DFT results

## CrMnAs2 (P-3m1)
PBE results
formation energy per atom: -0.18 eV/atom

## CaBe2P2 (P-3m1, #164)
LAK results
cell volume per atom: 16.1 A^3/atom

## LiFe3O5 (Cc, #9)
PBE results
largest local moment: 3.18 μB
magnetization: 0.00 T
magnetic energy difference ΔE = E_other − E_FM (lowest-energy other order): -681 meV per magnetic atom

## LiCoO2 (Pna2_1, #33)
r²SCAN+U results
cell volume per atom: 10.8 A^3/atom
lab value: LiCoO2 (R-3m): volume = 8.06 Å³/atom (diffraction)